DFT (r2SCAN) predicts that monoclinic CsHSO₄ has an a-axis length of 8.171 angstrom, a unit-cell edge length b of 5.777 angstrom, a c-axis length of 11.05 angstrom and a β (conventional cell) of 119.2 degrees. When it is measured, a = 8.214, b = 5.809, c = 10.984 Å (296 K, X-ray diffraction, on the paper's own axes). DFT (PBE) gives Ni₃RuSi₈ in Pm3̄m an a-axis length of 5.492 angstrom, a theoretical density of 5.030 g/cm3, an average nearest-neighbor distance of 2.369 angstrom and a Ni–neighbour distance averaged over the 8 closest atoms of 2.364 angstrom. DFT (PBE) predicts that Cl substituting for O (next to 1 Ir and 2 Ti) in TiIrO4 in Cmmm (1 in 16) has an a-axis length of 6.627 angstrom, a unit-cell edge length b of 6.445 angstrom, a c-axis length of 3.140 angstrom, an average of the 3 shortest interatomic distances from the doping site of 2.364 angstrom and a relative change in volume per atom of 3.356 %. DFT (r2SCAN) gives an ultrathin sheet of NbWSe₄ an a-axis length of 3.406 angstrom, a unit-cell edge length b of 5.894 angstrom and a vertical height h between the lowest and highest atoms of 3.384 angstrom. PBE+D3(BJ) gives TaW₃S₄Se₄ in P3m1 an a-axis length of 3.252 angstrom and a c-axis length of 24.84 angstrom. DFT (PBE) predicts that diamond (C) has an a-axis length of 3.571 angstrom. In experiments on it, a = 3.567 Å (diamond, 298 K, recovered after high-pressure laser heating, powder XRD). DFT (PBE) gives the Ag_Zn defect in ordered Cd₀.₅Zn₀.₅Te in R3m (1 in every 7 substituted) an a-axis length of 4.525 angstrom, a c-axis length of 22.30 angstrom, an average of the 4 shortest interatomic distances from the doping site of 2.805 angstrom and a relative change in volume per atom of 0.293 %. DFT (PBE) predicts that cubic perovskite CsCaF₃ has an a-axis length of 4.584 angstrom, a theoretical density of 3.965 g/cm3, an average nearest-neighbor distance of 2.482 angstrom and a Ca–neighbour distance averaged over the 6 closest atoms of 2.292 angstrom. Experimentally, it has a = 4.522 Å (perovskite). rev-vdW-DF2 gives the Te_I defect in NbSbI in P6̄m2 (12.5% Te-doped) an a-axis length of 3.472 angstrom, a c-axis length of 14.65 angstrom, an average of the 3 shortest interatomic distances from the doping site of 2.778 angstrom and a relative change in volume per atom of 0.168 %. DFT (PBE) gives MoTe₂ in Pa3̄ an a-axis length of 6.762 angstrom, a theoretical density of 7.544 g/cm3, an average nearest-neighbor distance of 2.793 angstrom and a min. internuclear distance of 2.793 angstrom. As measured, MoTe2 (hexagonal, P63/mmc) has a density of 7.7 g/cm³ (298 K). DFT (PBEsol) gives the As_O defect (next to 3 Si) in ordered Sn₀.₂₅Si₀.₇₅O₂ in Cmmm (1 in every 32 substituted) an a-axis length of 6.076 angstrom, a unit-cell edge length b of 6.475 angstrom, a c-axis length of 5.701 angstrom, an average of the 3 shortest interatomic distances from the doping site of 2.216 angstrom and a relative change in volume per atom of 5.221 %. DFT (PBEsol) predicts that Pb₅Sb in R32 has an a-axis length of 5.972 angstrom and a c-axis length of 17.10 angstrom. DFT (r2SCAN) predicts that TiNbCN in P1̄ has an a-axis length of 3.084 angstrom, a unit-cell edge length b of 5.344 angstrom and a c-axis length of 5.373 angstrom. DFT (PBE) gives Cu substituting for Ru in LaRu2Al2B in P4/mmm (1 in 8) an a-axis length of 4.219 angstrom, a c-axis length of 5.690 angstrom, an average of the 2 shortest interatomic distances from the doping site of 2.095 angstrom and a relative change in volume per atom of -0.126 %. PBE+D3(BJ) predicts that In3GaSe3S in P3m1 has an a-axis length of 3.924 angstrom and a c-axis length of 16.45 angstrom. DFT (PBEsol) predicts that ZrNbCN in P3m1 has an a-axis length of 3.119 angstrom, a c-axis length of 5.410 angstrom, a theoretical density of 7.659 g/cm3, an average nearest-neighbor distance of 2.228 angstrom and a min. internuclear distance of 2.200 angstrom. DFT (r2SCAN) predicts that the Cd_Al defect in B2 RuAl (1 in every 16 substituted) has an a-axis length of 2.998 angstrom, an average of the 8 shortest interatomic distances from the doping site of 2.651 angstrom and a relative change in volume per atom of 1.560 %. DFT (PBEsol) gives MnCo₃ in Pm3̄m (remark: doubtful) an a-axis length of 3.425 angstrom, a theoretical density of 9.580 g/cm3, an average nearest-neighbor distance of 2.422 angstrom and a min. internuclear distance of 2.422 angstrom. DFT (PBEsol) predicts that ordered Ga₀.₆Al₀.₄Sb in Cm has an a-axis length of 7.514 angstrom, a unit-cell edge length b of 4.341 angstrom and a c-axis length of 17.87 angstrom. DFT (PBEsol) predicts that HfZr₂TiO₈ in Pm has an a-axis length of 6.346 angstrom, a unit-cell edge length b of 3.945 angstrom and a c-axis length of 9.461 angstrom. DFT (PBE) predicts that the N_O defect (site 1 of 3) in WIr₃O₈ in Cmmm (1 in every 16 substituted) has an a-axis length of 6.480 angstrom, a unit-cell edge length b of 6.569 angstrom, a c-axis length of 6.312 angstrom, an average of the 3 shortest interatomic distances from the doping site of 1.929 angstrom and a relative change in volume per atom of -0.016 %. DFT (PBE) gives Zn substituting for Cd (site 3 of 3) in Cd3Hg2Te5 in Cm (1 in 9) an a-axis length of 8.091 angstrom, a unit-cell edge length b of 4.673 angstrom, a c-axis length of 19.26 angstrom, an average of the 4 shortest interatomic distances from the doping site of 2.712 angstrom and a relative change in volume per atom of -1.349 %. DFT (PBE) gives Ga₃Al₃NAs₅ in Pmm2 an a-axis length of 3.933 angstrom, a unit-cell edge length b of 3.933 angstrom and a c-axis length of 16.52 angstrom. DFT (r2SCAN) predicts that NiCu9 in P-6m2 has an a-axis length of 2.513 angstrom and a c-axis length of 20.77 angstrom. DFT (PBEsol) predicts that the Au_Co defect (site 4 of 4) in TiTaCo₈Cu₂ in R3m (12.5% Au-doped) has an a-axis length of 4.615 angstrom, a c-axis length of 23.77 angstrom, an average of the 6 shortest interatomic distances from the doping site of 2.491 angstrom and a relative change in volume per atom of 6.146 %. DFT (PBE) gives ordered W₀.₅Mo₀.₅ in Cmmm an a-axis length of 3.175 angstrom, a unit-cell edge length b of 4.501 angstrom, a c-axis length of 4.476 angstrom, a theoretical density of 14.53 g/cm3, an average nearest-neighbor distance of 2.744 angstrom and a min. internuclear distance of 2.744 angstrom. DFT (r2SCAN) predicts that Ge substituting for Ga in In3GaBr3 in Pm-3m (1 in 4) has an a-axis length of 5.908 angstrom, an average of the 6 shortest interatomic distances from the doping site of 2.952 angstrom and a relative change in volume per atom of -0.762 %. r²SCAN+D3(BJ) gives TaMoSe₄ in P3̄m1 an a-axis length of 3.378 angstrom and a c-axis length of 25.88 angstrom. DFT (PBEsol) gives the W_Nb defect in orthorhombic KNbO₃ (biaxial ε∥ = -1% on (100), 25% W) an a-axis length of 3.968 angstrom, a unit-cell edge length b of 5.625 angstrom, a c-axis length of 5.641 angstrom, an average of the 6 shortest interatomic distances from the doping site of 1.947 angstrom and a relative change in volume per atom of -0.363 %. DFT (PBE) predicts that the Ga_Sn defect (next to 7 La and 2 Sn) in La₃Sn₄ in P2₁/m (1 in every 16 substituted) has an a-axis length of 4.567 angstrom, a unit-cell edge length b of 15.93 angstrom, a c-axis length of 6.419 angstrom, an average of the 9 shortest interatomic distances from the doping site of 3.275 angstrom and a relative change in volume per atom of -0.862 %. DFT (LDA) predicts that the Zn_Cd defect in zinc-blende CdTe (1 in every 16 substituted) has an a-axis length of 6.396 angstrom, an average of the 4 shortest interatomic distances from the doping site of 2.623 angstrom and a relative change in volume per atom of -1.240 %. DFT (r2SCAN) predicts that the Si_N defect (next to 1 Ga) in Sr₆AlGaN₆ in P6̄ (1 in every 12 substituted) has an a-axis length of 7.716 angstrom, a c-axis length of 5.428 angstrom, a mean dopant–nearest-neighbour distance of 2.333 angstrom and a relative change in volume per atom of 6.152 %.